Calculated properties

* MgMn4Ni5 (Cmmm): r²SCAN+rVV10 formation energy from the elements -0.1 eV per atom
* Na2RaSiO4 (I-42m): PBEsol volume per atom 15 A^3/atom
* ZrN2 (I4/mcm): r2SCAN net magnetic moment μ 0.0 μ_B/atom
* KCdAs (P63/mmc): r2SCAN net magnetic moment μ 0.0 μ_B/atom
* Mg4Co2GeO8 (I4/mmm): r²SCAN+U net magnetic moment μ 0.0 μ_B/atom
* ReF4 (P2/c): r2SCAN net magnetic moment μ 0.0 μ_B/atom
* Cr3Si-type Nb3Pt: r2SCAN formation energy from the elements -0.5 eV per atom
* Fe2VO5 (C2/c), transition: Néel: r²SCAN+U fit to orders, Monte Carlo Néel temperature TN from a fit to the energies of magnetic orderings 264 K
* SrCuScS3 (Cmcm): r²SCAN+rVV10 reaction energy for loss of solid sulfur 1.29 eV per S atom, first-step mass loss due to S release 5.5 %
* Na6Si2O7 (C2): r2SCAN net magnetic moment μ 0.0 μ_B/atom
* Sr2CoO2Br2 (I4/mmm): r²SCAN+U+rVV10 density ρ 5.22 g/cc, energy relative to the most stable decomposition products -32 meV/atom
* Rb2HgPdF6 (Fm-3m): r2SCAN net magnetic moment μ 0.0 μ_B/atom
* Rb2TlAuS2 (C2/c): r²SCAN+rVV10 net magnetic moment μ 0.0 μ_B/atom
* Cu2GaAlSe4 (I-42m): r2SCAN net magnetic moment μ 0.0 μ_B/atom
* Hg3AlCl4 (P-1): r²SCAN+D4 density ρ 5.87 g/cc, energy relative to the most stable decomposition products 2 meV/atom
* Cs2TlBiAs2 (Cmcm): r²SCAN+rVV10 volume per atom 35 A^3/atom
* U2Al3C4 (P63/mmc): PBE volume per atom 13 A^3/atom
* AlMoF6 (C2/m): r²SCAN+U site magnetic moment (max.) 1.71 Bohr magnetons, magnetisation μ0M 0.00 T, energy of the lowest non-ferromagnetic order relative to the ferromagnetic state -107 meV per magnetic atom
* CrTcO4 (P21/c): r²SCAN+U formation energy from the elements -2.0 eV per atom
* Ti6ZnGe (Pm-3): r2SCAN (remark: the magnetic order is undecided) net magnetic moment μ 0.0 μ_B/atom
* Cs3KBeSe3 (P31c): r²SCAN+rVV10 net magnetic moment μ 0.0 μ_B/atom
* K2Sr2NCl3 (R-3m): r2SCAN calculated band gap 1.9 eV
* BaLaMn2O6 (Fm-3m): r²SCAN+U density ρ 6.70 g/cc, energy relative to the most stable decomposition products 40 meV/atom, density of states at the Fermi level 0.09 per eV per atom
* RuNF2 (C2221): r2SCAN net magnetic moment μ 0.0 μ_B/atom
* CsFeGeO4 (P63): r2SCAN site magnetic moment (max.) 3.70 Bohr magnetons, magnetisation μ0M 0.00 T, energy of the lowest non-ferromagnetic order relative to the ferromagnetic state -21 meV per magnetic atom
* Sc3AlO3N2 (P3m1): r2SCAN net magnetic moment μ 0.0 μ_B/atom
* LaFeNi4 (Cmmm): r2SCAN site magnetic moment (max.) 2.96 Bohr magnetons, magnetisation μ0M 0.56 T, magnitude of the spin polarization at the Fermi level 40 %, energy of the lowest non-ferromagnetic order relative to the ferromagnetic state 56 meV per magnetic atom [measured: LaFeNi4 (alloy, P6/mmm): ordered moment = 2.11 μB (for Fe, 20 K, neutron powder diffraction)]
* cubic HfO2 (Fm-3m), no spin: r²SCAN+U volume per atom 11 A^3/atom [measured: HfO2 (Fm-3m): volume = 11.15 Å³/atom (diffraction)]
* LaMgBi (I4/mmm): r2SCAN density ρ 6.95 g/cc, energy relative to the most stable decomposition products 101 meV/atom, density of states at the Fermi level 0.41 per eV per atom
* CaF2 (Fddd): PBE formation energy from the elements -3.6 eV per atom [measured: CaF2 (fluorite, Fm-3m): formation enthalpy = -1228 kJ/mol (298.15 K)]
* RbReF5 (P4/mmm): r2SCAN formation energy from the elements -2.6 eV per atom
* LiMn4N5 (I4/m): r2SCAN density ρ 5.67 g/cc, energy relative to the most stable decomposition products -29 meV/atom, energy of cohesion 4.44 eV per atom, density of states at the Fermi level 0.22 per eV per atom